Simulation summary

formula; symmetry; case; observed; functional; remark; result
TiNbSi4(100) surface; C2/m, monoclinic; film thickness 20.4 Å; -; LDA; -; work function 4.56 eV
BaMnN3; Cmcm; -; -; MACE-MPA-0 (machine-learned potential); without LO-TO splitting; highest zone-center phonon 1244 cm⁻¹
Pd2CuAl3; P-3m1, trigonal; -; -; r2SCAN; -; density of states within about 0.2 eV of the Fermi level 0.204 states/eV per atom
CaIr2Zn4; I4/mmm, tetragonal; neutral calcium vacancy, relative to the pure elements, supercell of 28 atoms; -; PET-OMAD-S (machine-learned potential); -; formation energy 1.17 eV
Sc5SeS5(010) surface; P-1, triclinic; film thickness 10.9 Å; -; r2SCAN; -; density of states within about 0.2 eV of the Fermi level 0.378 states/eV per atom
InBi; P4/nmm; S substituting for Bi, 1 in 16; -; TM; doubtful: it includes the strain energy of another functional's geometry; substitution energy -0.50 eV
AuSnSb2; I-42d; Si substituting for Sn, 1 in 8; -; HSE06; -; density of states within about 0.4 eV of the Fermi level 0.390 states/eV per atom
NaBe2Zn2P3; C2/m, monoclinic; -; -; MACE-MPA-0 (machine-learned potential); -; energy of mixing from NaBe4P3 and NaZn4P3 in the R-3m structure 87.68 meV/atom
LaYOs4; F-43m, cubic; strontium at the yttrium position, 1 out of 4; -; HSE06; -; density of states within about 0.4 eV of the Fermi level 0.782 states/eV per atom
CuSe2; -; (10-10)-oriented slab, approximately 10 Å thick; -; HSE06; -; density of states within about 0.2 eV of the Fermi level 0.440 states/eV per atom
YO2; C2/m; (010) surface, 5.6 Å film; -; LDA; -; calculated smallest direct gap 2.264 eV
Sc3Au2Cu(101) surface; P4/mmm, tetragonal; film thickness 12.6 Å; -; MVS; -; density of states within about 0.2 eV of the Fermi level 0.600 states/eV per atom
KAuCdS2(010) surface; P2/c, monoclinic; film thickness 5.3 Å; -; HISS; -; calculated smallest direct gap 3.422 eV
rutile RuO2; -; -; volume 10.45 Å³/atom (diffraction); r2SCAN; -; volume 10.4 Å³ per atom
BaSrCrO4; P21/m; (010) surface, 14.4 Å film; -; PBEsol; -; electron affinity 2.71 eV
ReTe2; -; 2D sheet; -; r2SCAN; -; electron affinity 3.73 eV
MgZrTa2O8; P2, monoclinic; neutral magnesium-on-tantalum antisite defect (site 2 of 2), 24 atoms per supercell; -; PBEsol; -; "calculated widest gap near the Fermi level 3.822 eV; calculated gap between filled and empty levels 0.000 eV"
Pb5SSe2Te2(001) surface; Immm, orthorhombic; film thickness 11.0 Å; -; HSE06; -; ionization energy 4.46 eV
MgInBr3; Pnma; Te substituting for Br (1-fold site), 4.17% Te; -; WC; -; "net spin moment of the cell 1 μB; largest spin moment on one atom 0.431 μB"
SrBi2O4; C2/m, monoclinic; palladium at the bismuth position (site 2 of 2), 1 out of 8; -; DSH; -; "calculated gap between filled and empty levels 3.061 eV; net spin moment of the cell 1 μB; largest spin moment on one atom 0.556 μB"
A15 Cr; -; substitutional copper (12-fold site), 1 out of 32; -; BEEF-vdW; doubtful: it includes the strain energy of another functional's geometry; substitution energy 0.83 eV
MgPt2Si2; C2/m, monoclinic; neutral platinum-on-magnesium antisite defect, relative to the pure elements, supercell of 30 atoms; -; HSE06; doubtful: it includes the strain energy of another functional's geometry; formation energy 1.20 eV
ordered ZnS0.4Te0.6(100) surface; I-4m2, tetragonal; film thickness 4.1 Å; -; HSE12s; -; ionization energy 5.68 eV
CaYSc2Se4; P2/m, monoclinic; neutral yttrium-on-calcium antisite defect, 32 atoms per supercell; -; r2SCAN; -; "mean outward shift of the defect site's first shell of neighbours -0.008 Å; largest shift of a host atom 0.054 Å"